Simulation summary

## Ni$_{5}$Sn [R32], non-spin-polarized
HISS results
calculated energy gap: 0.0 eV

## C$_{4}$H$_{12}$Br$_{4}$FeP [F$\bar{4}$3m], (001) biaxial strain, ε$_{∥}$ = +2%, ε$_{⊥}$ = 0
DSH results
calculated energy gap: 6.0 eV

## Y$_{3}$MnAl$_{3}$Si$_{2}$ [P$\bar{6}$2m]
DFT (PBEsol) results
calculated energy gap: 0.0 eV

## La$_{4}$O$_{3}$ [I4/mmm], under biaxial strain of +0.5% in the (001) plane
DFT (PBEsol) results
calculated energy gap: 0.0 eV

## MgPb$_{4}$S$_{5}$ [R$\bar{3}$m], -1.5% axial strain along [11$\bar{2}$0] at fixed cross-section
DFT (PBEsol) results
remark: doubtful: the gap is so narrow that the bands may be crossed or inverted
calculated energy gap: 0.0 eV

## CoAu$_{2}$Al$_{2}$ [I4/mmm], with the lattice vectors of CoCu$_{2}$Al$_{2}$
v2-sregTM results
calculated energy gap: 0.0 eV

## Ta$_{2}$Sn$_{2}$S$_{7}$Se [P3m1], at p = 1 GPa
HSE12s results
calculated energy gap: 0.0 eV

## BaOsGeO6 [P-31c]
DFT (PBEsol) results
calculated energy gap: 0.0 eV

## LiNaPb$_{2}$Cl$_{6}$ [R3], ordered, space group R3, 12% unlike pairs
DFT (r2SCAN) results
calculated energy gap: 3.8 eV

## Ag$_{6}$SnSO$_{8}$ [I4$_{1}$/amd], under biaxial strain of +2% in the (110) plane
DFT (PBEsol) results
calculated energy gap: 0.0 eV

## AgBGe4N4 [P-43m]
rMGGAC results
calculated energy gap: 1.3 eV

## V$_{5}$Ru$_{3}$ [P4/mmm], under biaxial strain of +0.75% in the (001) plane
rev-vdW-DF2 results
calculated energy gap: 0.0 eV

## chalcopyrite cadmium germanium arsenide [I$\bar{4}$2d], under biaxial strain of -3.6% in the (100) plane
B3LYP results
calculated energy gap: 0.7 eV
experimental value: unstrained CdGeAs2 (I-42d): band gap 0.57 eV

## Sn$_{2}$Cd$_{3}$SeTe$_{4}$ [Cm]
DFT (r2SCAN) results
calculated energy gap: 0.9 eV

## ZrV2Te4 [C2/m]
hybrid DFT (HSE06) results
calculated energy gap: 0.0 eV

## Cd$_{2}$Zn$_{3}$Se$_{5}$ [I$\bar{4}$m2], (001) biaxial strain, ε$_{∥}$ = +3.6%, ε$_{⊥}$ = 0
hybrid DFT (HSE06) results
calculated energy gap: 1.6 eV

## Ag4C4N4Te3S [Pm]
DFT-LDA results
calculated energy gap: 1.4 eV

## AlSn [P$\bar{6}$m2]
hybrid DFT (HSE06) results
calculated energy gap: 0.0 eV

## inverse perovskite Sr$_{3}$GeO [Pnma], at p = 2 GPa
DFT (PBEsol) results
calculated energy gap: 0.2 eV

## TiIrRhGa [I$\bar{4}$m2]
hybrid DFT (HSE06) results
calculated energy gap: 0.0 eV

## CaCu2Te2 [P-3m1]
HSE12s results
calculated energy gap: 2.0 eV

## CoNi4 [I4/m], +3% shear strain between [110] and [001]
hybrid DFT (HSE06) results
calculated energy gap: 0.0 eV

## In$_{3}$Al$_{3}$P$_{4}$As$_{2}$ [P3m1], under biaxial strain of +1% in the (0001) plane
hybrid DFT (HSE06) results
calculated energy gap: 1.8 eV

## Nb$_{3}$VO$_{8}$ [Pmmm], -2.4% axial strain along [100] at fixed cross-section
DFT (r2SCAN) results
calculated energy gap: 0.0 eV